DFT results

At the PET-OMAD-S (machine-learned potential) level, PtPd3Ge2Si2 (Pm) (at 2 GPa) shows an average volume per atom of 15 Å^3/atom.

According to AM05, InAgSr2O4 (P4/mmm) has an average volume per atom of 18 Å^3/atom.

According to SevenNet-0 (machine-learned potential), AlBe (P-6m2) (under 2 GPa pressure) has an average volume per atom of 13 Å^3/atom.

At the PBE+D3 level, ZnIn2Te4 (I-4) (-0.8% biaxial strain in the (001) plane) shows an average volume per atom of 33 Å^3/atom.

At the PBE+D3(BJ) level, SnCd2MgO4 (Amm2) (+1% [010] uniaxial strain) shows an average volume per atom of 15 Å^3/atom.

At the PET-MAD-S 1.6+D3(BJ) (machine-learned potential) level, Ga4TeSeS2 (P3m1) (-2% biaxial strain in the (0001) plane) shows an average volume per atom of 24 Å^3/atom.

At the Stillinger-Weber (force field) level, ordered Cd0.5Hg0.5Te (R3m) (-1% [1-100] uniaxial strain) shows an average volume per atom of 34 Å^3/atom.

At the rSCAN level, Rh3W (P63/mmc) shows an average volume per atom of 14 Å^3/atom. In experiments on it, the volume is 14.00 Å³/atom (diffraction).

According to GGA-PBEsol, AlCNi3 (Pm-3m) (+3% [110] uniaxial strain) has an average volume per atom of 10 Å^3/atom.

At the GFN1-xTB (tight binding) level, GeSi2N4 (Cc) (-2.4% [010] uniaxial strain) shows an average volume per atom of 11 Å^3/atom.

According to PBE+D3(BJ), gamma-GaSe (R3m) (+1.6% biaxial strain in the (0001) plane) has an average volume per atom of 25 Å^3/atom. Measurements on unstrained GaSe (P63/mmc) find a volume of 24.24 Å³/atom (diffraction).

At the rev-vdW-DF2 level, GaAgTe2 (R3m) shows an average volume per atom of 25 Å^3/atom. Experiment gives GaAgTe2 (I-42d) a volume of 29.51 Å³/atom (diffraction).